Computed values

When ordered Cd0.5Zn0.5Se (space group P-4m2) is calculated with r²SCAN+D3(BJ), the V/N is 25.1 Å^3/atom. When FeB-type TiSi (space group Pnma) (+0.5% uniaxial strain along [010]) is calculated with r2SCAN, the V/N is 14.8 Å^3/atom. When In3GaP4 (space group P-43m) is calculated with PBEsol, the V/N is 24.0 Å^3/atom. We ran PBEsol on AlBiSc2O6 (space group R3) (-1% strain applied along the [0001] axis) and found that its V/N is 11.7 Å^3/atom. We ran GFN1-xTB (tight binding) on ordered InP0.5As0.5 (space group Pmm2) and found that its V/N is 27.2 Å^3/atom. When V4SrCs2O12 (space group P4/mmm) is calculated with PBE, the V/N is 19.1 Å^3/atom. When it is measured, the volume is 18.41 Å³/atom (diffraction). When B33 ZrCu is calculated with AM05, the V/N is 16.8 Å^3/atom. When half-Heusler HfPtGe (space group F-43m) is calculated with AM05, the V/N is 19.0 Å^3/atom. When beta-Ga2O3 is calculated with PET-OMAD-S (machine-learned potential), the V/N is 10.6 Å^3/atom. In the lab, it shows a volume of 10.44 Å³/atom (273 K, diffraction). We ran GFN1-xTB (tight binding) on ordered MoS0.75Se1.25 (space group P3m1) (P3m1-ordered, unlike-pair fraction 30%) (remark: doubtful: it relaxed to a cell whose proportions differ from the given one's by over 8%) and found that its V/N is 19.3 Å^3/atom. We ran MACE-MPA-0 (machine-learned potential) on YScSi2O7 (space group C2) and found that its V/N is 12.5 Å^3/atom. We ran PET-OMat-S (machine-learned potential) on Al2Mg (space group Cmmm) and found that its V/N is 18.3 Å^3/atom. When Ti2HfN3 (space group I4/mmm) (-1.2% biaxial strain parallel to (100)) is calculated with SevenNet-0 (machine-learned potential), the V/N is 10.3 Å^3/atom. We ran PBE+D3(BJ) on Sb2Te3 (space group C2/c) (at 2 GPa) and found that its V/N is 28.4 Å^3/atom. As measured, Sb2Te3 (R-3m) at ambient pressure has a volume of 31.24 Å³/atom (diffraction). We ran PET-OMat-S (machine-learned potential) on Bi2O2Se (space group I4/mmm) (-0.75% strain applied along the [001] axis) and found that its V/N is 18.9 Å^3/atom. Measurements on unstrained Bi2O2Se (I4/mmm) find a volume of 18.49 Å³/atom (diffraction). When AlNbN2Br2 (space group Pm) (+1% biaxial strain in the (100) plane) is calculated with PBE+D3(BJ), the V/N is 17.5 Å^3/atom. When NiPdGe2 (space group Pmn21) is calculated with PBEsol, the V/N is 14.6 Å^3/atom. We ran PET-OMat-S (machine-learned potential) on Mo2Fe (space group P-3m1) (P-3m1-ordered, unlike-pair fraction 50%) and found that its V/N is 14.6 Å^3/atom. We ran PBEsol on NaSb (space group P21/c) and found that its V/N is 29.1 Å^3/atom. In the lab, NaSb (P21/c) shows a volume of 29.80 Å³/atom (diffraction). We ran PBEsol on CaCO3 (space group P321) and found that its V/N is 12.3 Å^3/atom. Experiment gives CaCO3 (R-3c) a volume of 12.27 Å³/atom (diffraction). When Ir6NbScB (space group F-43m) is calculated with MACE-MPA-0 (machine-learned potential), the V/N is 14.4 Å^3/atom. When Sc2YN3 (space group P-3m1) is calculated with PBEsol, the V/N is 12.2 Å^3/atom. We ran PET-OMAD-S (machine-learned potential) on ordered Ta0.5Nb0.5N (space group P4/mmm) and found that its V/N is 10.5 Å^3/atom. When NbSi3C2Ge2 (space group Amm2) is calculated with PBEsol, the V/N is 15.6 Å^3/atom.